First-principles data

r²SCAN+U run on tetragonal CsNiO2 [I-42d, tetragonal] finished: calculated electronic band gap = 1.72 eV
DFT-r2SCAN run on orthorhombic ZnGa2SnN4 [Pmn2_1, orthorhombic] finished: calculated electronic band gap = 1.24 eV
DFT-r2SCAN run on hexagonal silicon phosphide [P6_3/mmc, hexagonal] finished: calculated electronic band gap = 0.86 eV [experimental value: SiP (Cmc21): band gap = 1.71 eV]
DFT-r2SCAN run on cubic Ti7Fe17Si8 [Fm-3m, cubic] finished: calculated electronic band gap = 0.00 eV
DFT-HSE06 run on orthorhombic InGa18AlN20 [Pmm2, orthorhombic] finished: calculated electronic band gap = 2.56 eV
DD-RSH-CAM with spin-orbit coupling run on orthorhombic MgZnSiO4 [Imma, orthorhombic] finished: calculated electronic band gap = 7.18 eV
DFT-HSE06 run on rhombohedral LiAl2O4H [R-3m, rhombohedral] finished: calculated electronic band gap = 8.11 eV
DD-r²SCANH with spin-orbit coupling run on monoclinic YFe3RhAs12 [P2/c, monoclinic] finished: calculated electronic band gap = 0.32 eV
r²SCAN+rVV10 run on trigonal LaBi6Se2 [P-3m1, trigonal] finished: calculated electronic band gap = 0.00 eV
DFT-HSE06 run on orthorhombic Re3CoOs [Pmma, orthorhombic] finished: calculated electronic band gap = 0.00 eV
DFT-r2SCAN run on tetragonal LaB2C2 [P4/mbm, tetragonal] finished: calculated electronic band gap = 0.00 eV
r²SCAN+U run on monoclinic gallium vanadate [C2/m, monoclinic] finished: calculated electronic band gap = 2.60 eV